Calculated properties

According to HSE06, monoclinic I4 K1 Rb2 Tl1 (space group P2/m, no. 10) has a volume per atom of 48.4 Å³ per atom. At the r2SCAN+rVV10 level, SnS (space group Cmc21) (at 2 GPa) shows a volume per atom of 23.3 Å³ per atom. In experiments on SnS (Pnma) at ambient pressure, the volume is 24.19 Å³/atom (diffraction). At the WC level, orthorhombic Ge1 O8 Pb1 Si2 (space group Immm, no. 71) shows a volume per atom of 9.9 Å³ per atom. At the rVV10 level, trigonal Cr1 F6 In1 Pb1 (space group P3, no. 143) shows a volume per atom of 15.1 Å³ per atom. At the vdW-DF3-opt2 level, trigonal Mo1 Se6 Ta1 Ti1 (space group P3m1, no. 156) shows a volume per atom of 20.9 Å³ per atom. At the PET-OMAD-S (machine-learned potential) level, infinite-layer SrCuO2 (+1.6% biaxial strain in the (001) plane) shows a volume per atom of 13.2 Å³ per atom. According to PET-OMat-S (machine-learned potential), rhombohedral In1 S1 Sc2 (space group R-3m, no. 166) has a volume per atom of 21.1 Å³ per atom. According to r2SCAN, rhombohedral Ta4 Ti1 (space group R-3m, no. 166) (-2.4% biaxial strain in the (0001) plane) has a volume per atom of 17.4 Å³ per atom. According to PBEsol, γ-TiCu (space group P4/nmm, no. 129) (+1.2% biaxial strain in the (100) plane) has a volume per atom of 14.0 Å³ per atom. Experimentally, unstrained TiCu (P4/nmm) has a volume of 14.22 Å³/atom (diffraction). According to Stillinger-Weber (force field), rhombohedral Hg7 S2 Se2 Te3 (space group R3m, no. 160) has a volume per atom of 29.4 Å³ per atom. According to SCAN, cubic Ge1 Ir1 Pt1 (space group F-43m, no. 216) has a volume per atom of 15.5 Å³ per atom. At the r2SCAN level, orthorhombic Ge2 Y1 (space group Fddd, no. 70) shows a volume per atom of 21.7 Å³ per atom. At the r2SCAN+rVV10 level, orthorhombic Al1 As4 B1 In2 (space group Amm2, no. 38) (+0.75% biaxial strain in the (001) plane) shows a volume per atom of 22.9 Å³ per atom. At the PBEsol level, monoclinic Ag3 Cd1 Pt6 (space group Pm, no. 6) (+2.25% biaxial strain in the (010) plane) shows a volume per atom of 16.1 Å³ per atom. At the r2SCAN level, trigonal Co4 Ge2 Mn3 (space group P-3m1, no. 164) shows a volume per atom of 12.0 Å³ per atom. At the MEAM (force field) level, rock-salt AlN (-1.6% uniaxial strain along [111]) shows a volume per atom of 8.5 Å³ per atom. In the lab, unstrained AlN (P63mc) shows a volume of 10.43 Å³/atom (diffraction). At the PBEsol level, Cs2TiSe3 (space group Cmcm) (-1% biaxial strain in the (010) plane) shows a volume per atom of 33.2 Å³ per atom. At the SevenNet-0 (machine-learned potential) level, rhombohedral Bi1 Ca1 O3 (space group R3, no. 146) (at 10 GPa) shows a volume per atom of 13.9 Å³ per atom. At the PET-OMat-S (machine-learned potential) level, trigonal Al2 As2 In1 N1 (space group P3m1, no. 156) (-1% biaxial strain in the (0001) plane) shows a volume per atom of 20.4 Å³ per atom. At the WC level, cubic I1 Li6 O5 Sb1 (space group F-43m, no. 216) shows a volume per atom of 13.1 Å³ per atom. According to r2SCAN, triclinic Al1 Ga1 Hg1 S1 Se1 Te2 (space group P1, no. 1) has a volume per atom of 28.7 Å³ per atom. According to r2SCAN, orthorhombic Au2 Cs1 O4 Rb1 (space group Amm2, no. 38) (at 3 GPa) has a volume per atom of 20.0 Å³ per atom. At the r2SCAN+SOC level, trigonal Hf1 Ta2 W3 (space group P-3m1, no. 164) shows a volume per atom of 17.2 Å³ per atom. According to SCAN, orthorhombic S1 Sc2 Se2 (space group Immm, no. 71) (at 3 GPa) has a volume per atom of 22.0 Å³ per atom.